Simulation summary

GGA-PBEsol gives Au2CuZn (P4/mmm) an electronic density of states near the Fermi level (within about 0.2 eV) of 0.273 states/eV per atom.

EAM (force field) predicts that CoNi7 (No. 187) has a Hill-averaged shear modulus G_H of 72.84 GPa, a Hill Young's modulus E_H of 189.9 GPa, an elastic constant C11 of 298.4 GPa, an elastic constant C12 of 140.8 GPa, an elastic constant C13 of 82.48 GPa and an elastic constant C33 of 259.4 GPa.

SOGGA gives ordered Nb2WSi1.5Ge0.5 (No. 71) (remark: doubtful: it includes the strain energy of another functional's geometry) a ΔH_f of -0.54 eV atom⁻¹.

rVV10 predicts that C6H8N2O4 (No. 14) has a mean atomic volume of 9.8 Å^3/atom. Experiment gives it a volume of 10.45 Å³/atom (180 K, diffraction).

GGA-PBEsol gives Ba2TcSe4 (No. 139) (-1.2% biaxial strain in the (100) plane) a mean atomic volume of 26.7 Å^3/atom.

GGA-PBEsol predicts that Zr3Pt4As4 (No. 121) (on the lattice of Zr3Pt4Sb4) has a bulk modulus B_0 of 71 GPa.

r²SCAN+rVV10 predicts that V5Ta (P-62m) has a calculated band gap of 0.00 eV.

LAK gives PtTaS2Se2 (No. 12) (remark: doubtful: it includes the strain energy of another functional's geometry) a ΔH_f of -0.63 eV atom⁻¹.

MS-PBEl predicts that RuNi12Ga3 (No. 123) has a magnetic moment per atom of 0.38 μB/atom.

r²SCAN+D3(BJ) predicts that CaAu2GeS2Se2 (No. 5) (-2.4% biaxial strain in the (100) plane) has a mean atomic volume of 24.2 Å^3/atom.

LC-ωPBE predicts that ordered Ga0.2Al0.8As0.8Sb0.2 (No. 44) (remark: doubtful: the k-mesh, or the interpolation on it, may be too coarse) has a calculated minimum direct band gap of 7.293 eV.

SCAN+rVV10 gives AgAlTiSe4 (No. 82) (on the lattice of AgAlSnSe4) a calculated minimum direct band gap of 1.603 eV.